DFT results

We ran DFT-r2SCAN on the (100) surface of Mo3IrPt2 [P2/m] (14.6 Å film) and found that its density of electronic states g(E) within roughly 0.2 eV on either side of the Fermi level is 0.671 states/eV per atom.

We ran rVV10 on an ultrathin sheet of ZrSnS2Se2 [C2/m, No. 12] (number of layers: 1) and found that its density of electronic states g(E) within roughly 0.2 eV on either side of the Fermi level is 0.229 states/eV per atom.

When Fe2Co3PdPt [Cm, No. 8] is calculated with DFT-PBEsol, the density of electronic states g(E) within roughly 0.4 eV on either side of the Fermi level is 1.091 states/eV per atom, the spin polarisation near the Fermi level is -49.00 %, the polycrystalline shear modulus in the Voigt-Reuss-Hill approximation is 84.21 GPa, the Hill-averaged Young's modulus is 224.4 GPa, the frequency of the highest optical mode at Γ in the computed cell is 257.5 cm^-1 and the maximum site-projected spin moment is 2.721 μ_B.

When SrCa2Al [P4/mmm] is calculated with DFT-HSE06 (remark: doubtful: it includes the strain energy of another functional's geometry), the ΔEf is -0.07 eV per atom.

When a selenium-on-nitrogen substitution (Se_{N}) (5-fold site) in Ta4N5 [I4/m, No. 87] (sublattice concentration 1/20) is calculated with DFT-r2SCAN, the cell length a is 6.903 Å, the c-axis lattice parameter is 4.350 Å, the mean dopant–neighbour distance over the 5 closest atoms is 2.549 Å and the relative change in mean atomic volume is 3.115 %.

We ran DFT-PBEsol on a tellurium-on-tungsten substitution (Te_{W}) in tetragonal tungstic oxide [P4/ncc, No. 130] (sublattice concentration 1/8) and found that its cell length a is 5.275 Å, its c-axis lattice parameter is 7.691 Å, its mean dopant–neighbour distance over the 5 closest atoms is 1.905 Å and its relative change in mean atomic volume is -1.299 %.

We ran r2SCAN+D4 on a neutral In vacancy (site 4 of 6) in In3N2As [Cm] (36-atom cell, from the pure elements) (remark: doubtful: it includes the strain energy of another functional's geometry) and found that its formation enthalpy is 5.19 eV.

We ran HSEsol on orthorhombic potassium niobium oxide and found that its electron band mass is 0.52 m_0.

We ran rev-vdW-DF2 on the neutral selenium vacancy (V_{Se}) (site 4 of 4) in NbW2ReSe8 [Imm2, No. 44] (24-atom host supercell, chemical potentials taken from the elemental phases) (remark: doubtful: it includes the strain energy of another functional's geometry) and found that its formation enthalpy is 2.81 eV.

When Zr substituting for Ti (3-fold site) in Ti8SiC3 [R-3m] (1 in 16) is calculated with MS-B86bl, the density of electronic states g(E) within roughly 0.4 eV on either side of the Fermi level is 0.662 states/eV per atom.

We ran DFT-HSE06 on an indium-on-palladium substitution (In_{Pd}) (next to 2 Pd, 6 Ru and 4 Ta) in Ta2Ru3Pd3 [Pmmm, No. 47] (sublattice concentration 1/12) and found that its substitution energy E_sub is 0.45 eV.

When La3Pt3InGaSn [Pm] is calculated with MACE-MPA-0 (machine-learned potential), the polycrystalline shear modulus in the Voigt-Reuss-Hill approximation is 36.40 GPa, the Hill-averaged Young's modulus is 95.97 GPa, the frequency of the highest optical mode at Γ in the computed cell is 154.0 cm^-1, the E_mix (ref. La3Pt3InSn2 and La3Pt3InGa2, both Amm2) is 0.555 meV atom⁻¹, the Hill-averaged Poisson ratio is 0.318 and the longitudinal acoustic velocity (polycrystalline average) is 3.654 km s⁻¹.

We ran DFT-r2SCAN on Sr2AgO2Br (11-20) [R-3m, No. 166] (6.0 Å thick) and found that its conduction band minimum below the vacuum level is 1.56 eV.

We ran HSE12s on La6As3TeSe2 [P-1] and found that its density of electronic states g(E) within roughly 0.4 eV on either side of the Fermi level is 0.331 states/eV per atom.

When the (11-20) surface of HfTa2Nb2 [R-3m] (11.7 Å film) is calculated with r2SCAN+SOC, the work function φ is 4.60 eV.

We ran DFT-HSE06 on Ba3MgGe2 (010) [Ibam, No. 72] (7.7 Å thick) and found that its calculated min. direct gap is 0.443 eV.

We ran DFT-PBEsol on Fe3Co3Ni [R3m, No. 160] (remark: without LO-TO splitting) and found that its highest optical phonon frequency at Γ is 318 cm^-1.

We ran DFT (LDA) on MgSnGe2O6 (001) [C2/c, No. 15] (8.0 Å thick) and found that its conduction band minimum below the vacuum level is 4.01 eV.

We ran MACE-MPA-0 (machine-learned potential) on ordered Ba0.5Sr0.5Te (110) [P4/mmm, No. 123] (17.0 Å thick) and found that its surface energy γ is 0.25 J m⁻².

We ran GAM on Ir5Rh (110) [Amm2, No. 38] (4.6 Å thick) (remark: doubtful) and found that its density of electronic states g(E) within roughly 0.2 eV on either side of the Fermi level is 1.679 states/eV per atom.

We ran DFT-PBEsol on MgCdHg2S4 [I-42m, No. 121] (remark: doubtful) and found that its static relative permittivity is 13.8.

We ran DFT (LDA) on a neutral Si-on-Hf antisite (site 3 of 4) in HfSiC2 [P3m1] (48-atom cell, from the pure elements) (remark: doubtful: it includes the strain energy of another functional's geometry) and found that its formation enthalpy is 0.84 eV.

When Zr4WZn3 (110) [P4/mmm, No. 123] (4.7 Å thick) is calculated with r2SCAN+SOC, the work function φ is 4.02 eV.

When NiCu2Sn4 [C2/m, No. 12] is calculated with DFT-r2SCAN, the ΔEf is -0.02 eV per atom.

We ran DFT-r2SCAN on Mg4Pd3Cu [C2/m] and found that its density of electronic states g(E) within roughly 0.4 eV on either side of the Fermi level is 0.344 states/eV per atom.

When an ultrathin sheet of HfZr2STe5 [Cm, No. 8] (number of layers: 1) is calculated with DFT (LDA) (remark: doubtful: it includes the strain energy of another functional's geometry), the ΔEf is -0.91 eV per atom.

As measured, MgS (Fm-3m) has a volume of 17.61 Å³/atom (diffraction). We ran DFT-PBEsol on magnesium sulphide [Cm, No. 8] and found that its atomic volume is 22.5 A^3/atom.

When B8P6SbAs [Amm2, No. 38] is calculated with PBEsol+D3(BJ), the electron band mass is 0.30 m_0.

When Rb2Ag2HfTe4 [C222, No. 21] is calculated with DFT-r2SCAN, the compression modulus is 20 GPa.

We ran DFT (LDA) on a bismuth-on-tellurium substitution (Bi_{Te}) (site 6 of 7) in Nb2W2SeTe7 [P3m1, No. 156] (sublattice concentration 1/21) (remark: doubtful: it includes the strain energy of another functional's geometry) and found that its substitution energy E_sub is 1.40 eV.

We ran optB86b-vdW on a neutral lithium interstitial defect (Li_{i}) in Ba2MgF6 [P-3m1, No. 164] (27-atom host supercell, chemical potentials taken from the elemental phases) (remark: doubtful: it includes the strain energy of another functional's geometry) and found that its formation enthalpy is 1.82 eV.

We ran DFT-r2SCAN on PtNi2Cu3 [P3m1, No. 156] (remark: doubtful) and found that its compression modulus is 188 GPa.